Formula  Space group  Case  Method  Remark  Result  experiment
rhombohedral manganese cobalt tin silicide Mn4Co8Sn3Si  R-3m, no. 166  -  PBEsol  -  calculated energy gap 0.00 eV  -
monoclinic tin oxalate  C2/c, no. 15  -  B1WC  -  calculated Eg (direct) 3.747 eV  -
triclinic Sc-Co-Ru compound Sc10CoRu  P-1, no. 2  -  HSE06  -  E_f -0.24 eV per atom  -
Pd2In3  P-3m1  +2.4% biaxial strain in the (0001) plane, other dimensions held  r2SCAN  -  near-Fermi-level density of states (DOS, window half-width ≈ 0.2 eV) 0.293 states/eV per atom; average in-plane stress (σxx + σyy)/2 (tensile > 0) 4.708 GPa  -
cubic titanium platinum germanide TiPtGe  P-43m, no. 215  -  PBEsol  -  cell volume per atom 18.0 Å³ per atom  -
tetragonal copper gallium aluminum telluride CuGa4AlTe8  P-42m, no. 111  -  r2SCAN  -  calculated Eg (direct) 0.595 eV  -
orthorhombic ScSCl  Pmmn, no. 59  -  rev-vdW-DF2  -  cell volume per atom 22.8 Å³ per atom  -
rhombohedral lithium bismuth niobium oxide LiBi2NbO6  R3, no. 146  -  PBEsol  -  density 7.757 g/cm^3; mean nearest-neighbor separation 2.055 Å; unit cell dimension a 5.664 Å; lattice constant c 14.19 Å; mean distance d_avg of the 3 nearest atoms from the Bi site 2.307 Å  -
cubic indium digermanate  Fd-3m, no. 227  [110] axis strained uniaxially by +1.2%  r2SCAN  -  E(ε) − E(0) 0.964 meV/atom; tension-positive uniaxial stress 2.621 GPa  -
orthorhombic C2N2Te  Cmce, no. 64  pressurized to 4.5 GPa  r²SCAN+D3(BJ)  -  conduction-band effective mass 0.77 mₑ  -
tetragonal Ti-Cu-Ni compound Ti4CuNi  P4/mmm, no. 123  pressurized to 4 GPa  mBEEF  -  calculated energy gap 0.00 eV  -
L12 PtFe3  -  -  r²SCAN+SOC  -  magnetic moment 2.33 μ_B/atom  saturation moment per atom = 2.15 μB
rhombohedral In8NAs7  R3, no. 146  -  r2SCAN  -  calculated energy gap 0.00 eV  -
Pt  R-3m  -  r2SCAN  -  cell volume per atom 15.4 Å³ per atom  Pt (Fm-3m): volume = 15.09 Å³/atom (diffraction)
cubic perovskite lanthanum indium oxide  -  -  PBEsol+D3  -  calculated energy gap 1.88 eV  -
hexagonal Fe-Sn compound Fe2Sn  P63/mmc, no. 194  -  AM05  -  calculated energy gap 0.00 eV  -
orthorhombic vanadium nickel aluminum boride V2NiAl2B2  Cmmm, no. 65  -  r2SCAN  -  unit cell dimension a 2.958 Å; b-axis length 16.66 Å; lattice constant c 3.015 Å; density 5.279 g/cm^3; mean nearest-neighbor separation 2.159 Å; shortest bond length from V to its first coordination sphere 2.221 Å  -
tetragonal Ta-Cu compound TaCu2  I4/mmm, no. 139  -  MS2  -  near-Fermi-level density of states (DOS, window half-width ≈ 0.2 eV) 0.788 states/eV per atom; average band velocity magnitude at EF 5.453 10⁵ m/s  -
orthorhombic manganese copper germanide Mn5CuGe2  Amm2, no. 38  [010] axis strained uniaxially by -1%  MACE-MPA-0 (machine-learned potential)  -  E(ε) − E(0) 0.526 meV/atom; tension-positive uniaxial stress -1.378 GPa  -
Cr2GaN  R3m  spins alternating (11-20) planes  r2SCAN  -  magnetic moment 0.00 μ_B/atom  -
RbBaAs  P-62m  on the lattice of KBaAs  PBEsol  -  mean nearest-neighbor separation 3.300 Å; mean distance d_avg of the 12 nearest atoms from the Rb site 3.617 Å  -
cubic Mg-Nb-Fe compound MgNbFe2  Fm-3m, no. 225  -  LDA  -  E_f 0.04 eV per atom  -
tetragonal Ir-Rh-In compound IrRh6In  P4/mmm, no. 123  [001] axis strained uniaxially by +1.5%  r2SCAN  -  unit cell dimension a 3.840 Å; lattice constant c 7.921 Å; density 13.14 g/cm^3; mean nearest-neighbor separation 2.689 Å; shortest bond length from Ir to its first coordination sphere 2.681 Å; longest Ir–neighbour distance in the first coordination sphere 2.715 Å  -
chalcopyrite magnesium germanium diphosphide  -  under biaxial strain of +2% in the (001) plane  HSE12  -  absorption edge at α = 10 μm⁻¹ 3.062 eV; reflectance R at λ = 589 nm 26.47 %; index of refraction at 589 nm 3.119; k (589 nm) 0.000; index of refraction at 193 nm 2.100; k (193 nm) 2.537  -
tetragonal cadmium zinc sulfide Cd4ZnS5  I-4m2, no. 119  -  PET-MAD-S 1.6+D3(BJ) (machine-learned potential)  -  second-order elastic constant C44 25.49 GPa; Poisson's ratio (Hill) 0.375; polycrystalline longitudinal sound velocity 4.319 km s⁻¹; S-wave velocity of the polycrystalline material 1.931 km s⁻¹; Debye temperature derived from elastic moduli 225.7 K  -
trigonal Mg-Pd-Hg compound Mg3Pd4Hg2  P-3m1, no. 164  -  HSE06  -  near-Fermi-level density of states (DOS, window half-width ≈ 0.2 eV) 0.291 states/eV per atom  -
orthorhombic niobium tungsten cobalt germanide Nb3WCo2Ge3  Amm2, no. 38  -  HISS  -  near-Fermi-level density of states (DOS, window half-width ≈ 0.2 eV) 0.248 states/eV per atom; spin polarisation of the electronic states near the Fermi level -3.54 %; maximum local spin moment 1.671 μB  -
Sb2AsS2  C2/m  +4.5% biaxial strain in the (100) plane  HSE06+D3  -  calculated energy gap 0.86 eV  -
rhombohedral yttrium aluminum oxide Y3AlO6  R3, no. 146  -  PBEsol  doubtful  reciprocal of the direction-averaged inverse hole effective mass 2.127 mₑ  -
trigonal Pd-Au-Al compound PdAuAl2  P-3m1, no. 164  -  LAK  -  near-Fermi-level density of states (DOS, window half-width ≈ 0.2 eV) 0.393 states/eV per atom; average band velocity magnitude at EF 9.171 10⁵ m/s  -
trigonal VMo3Se3Te5  P3m1, no. 156  pressurized to 1.5 GPa  rev-vdW-DF2  -  cell volume per atom 22.6 Å³ per atom  -
tetragonal V-Sn compound V7Sn  I4/mmm, no. 139  -  PBEsol+SOC  -  near-Fermi-level density of states (DOS, window half-width ≈ 0.2 eV) 1.307 states/eV per atom  -